1. Sc₄Bi₄TeSe₃ [No. 107]: HSE12s computed band gap 0.00 eV
2. intermetallic Au₆Ag₅In, thin film exposing the (001) face, thickness ≈ 12 Å, indexed as {110} in the underlying tetragonal cell, Hg substituted for the outermost Au: HISS computed band gap 0.00 eV
3. nickel germanide (Ni₅Ge) [No. 65], (100) surface, t_film = 10.6 Å: GGA-PBEsol computed band gap 0.00 eV
4. hexagonal close-packed nickel(10-11), t_film = 7.5 Å: TASK computed band gap 0.00 eV [measured: bulk Ni (Fm-3m): band gap 0 eV (a metal, no gap)]
5. CdZn₄Se₂Te₃(11-20) [No. 160], t_film = 8.4 Å: HISS computed band gap 2.84 eV
6. TaMoS₂Te₂ [No. 6], two-dimensional structure, 2 ML: rVV10 computed band gap 0.00 eV
7. magnesium zinc oxide (MgZn₂O₃) [No. 164], (11-20) surface, t_film = 6.0 Å: HISS computed band gap 3.04 eV [measured: MgZn2O3 (alloy, P63mc): band gap 3.99 eV (film, optical transmission)]
8. Ni6In2N [Fm-3m], (111) surface, 17.3 Å film: r²SCAN computed band gap 0.00 eV
9. MoRh2Al [P4/mmm]: HSE computed band gap 0.00 eV
10. BaInAlTe4 [P4/nbm]: HSE computed band gap 1.67 eV
11. titanium(III) oxychloride (TiOCl) [No. 59], two-dimensional structure, 2 ML: r2SCAN+D3(BJ) computed band gap 0.00 eV [measured: bulk TiOCl (orthorhombic FeOCl type, Pmmn): band gap 2.0 eV (optical spectroscopy)]
12. intermetallic WCr₈ [No. 139]: r²SCAN computed band gap 0.00 eV
13. InGa₃PAs₃(010) [No. 1], t_film = 4.0 Å: HSEsol computed band gap 2.31 eV
14. NiIn2 [Fddd]: HSE computed band gap 0.00 eV
15. MgPSe₃ [No. 148], two-dimensional structure, 3 ML: optB86b-vdW computed band gap 2.11 eV
16. Hf3VSe6Te2 [Pm], sheet, 2 layers: HSE06+D3(BJ) computed band gap 0.00 eV
17. rubidium monoxide (Rb₂O), thin film exposing the (10-10) face, slab thickness of about 14 Å: HSE12s computed band gap 0.89 eV
18. cesium silver copper oxide (Cs₂AgCuO₄) [No. 38], (010) surface, t_film = 13.0 Å: HISS computed band gap 3.32 eV
19. K₄Pt₂TeSe₃ [No. 8]: HSE computed band gap 1.86 eV
20. platinum telluride (Pt₃Te₈) [No. 148], (0001) surface, t_film = 3.6 Å: HSE (remark: doubtful) computed band gap 0.39 eV
21. Ag₂SnSSe₂(010) [No. 36], t_film = 3.6 Å: HSE computed band gap 1.96 eV
22. intermetallic IrNi₆Ag [No. 123]: HSE03 computed band gap 0.00 eV
23. intermetallic V₅Mo(010) [No. 12], t_film = 8.5 Å: HSE computed band gap 0.00 eV
24. intermetallic Pt₂Pd₃Cu(110) [No. 123], t_film = 5.8 Å: HSE computed band gap 0.00 eV